DFT results

Compound, Symmetry, Case, Functional, Remark, Ionization energy [eV], lab value
SrS₃, Aea2, "(100) surface, 13.5 Å thick", GGA-PBEsol, -, 4.4, -
ordered Sn₀.₅Ge₀.₅Se₂, P2₁/m, "2D form, 1 monolayer", r2SCAN+D3(BJ), -, 6.1, -
AgZnVO4, -, "(100) film, about 8 Å thick, with S for the outermost O", HISS, -, 7.5, -
CdHgSe2, Cm, "(010) surface, 10.8 Å film", HISS, -, 6.2, -
ordered Hf₀.₈Zr₀.₂S₀.₈Se₁.₂, Cm, "2D form, 2L", HISS, -, 6.7, -
FrCdI₃, C2/m, "(001) surface, 6.1 Å thick", r²SCAN, -, 6.3, -
Al₂Se₃, P3m1, "2D form, 1 monolayer", rVV10, doubtful, 6.5, -
NiV₂O₆, Amm2, "(010) surface, 5.3 Å thick", PBEsol+U, -, 7.7, -
CaLaPTe, R3m, "(112̄0) surface, 15.1 Å thick", HSE, -, 4.3, -
Rb₂TeO₂F₄, I4/m, "(101) surface, 5.1 Å thick", r2SCAN+D4, -, 6.5, -
ordered GaSe₀.₅S₀.₅, R3m, "2D form, 1 monolayer", r2SCAN+D3(BJ), doubtful, 6.2, -
CdPo, F-43m, "(110) surface, 7.1 Å film", HSE, -, 5.3, -
Rb₂AgBiCl₆, I4/m, "(100) surface, 3.7 Å thick", SG4, -, 5.3, -
Sb₂AsS₂, C2/m, "2D form, 1 monolayer", HSE06+D3, -, 4.8, -
ordered Ga₀.₆Al₀.₄As, I4̄m2, "(100) surface, 8.0 Å thick", r²SCAN, -, 5.4, -
ZrS2, R-3m, "sheet, 3 layers", HISS, -, 7.5, "ZrS2 (P-3m1): ionisation energy 6.9 eV (single crystal, (001) face, photoemission threshold)"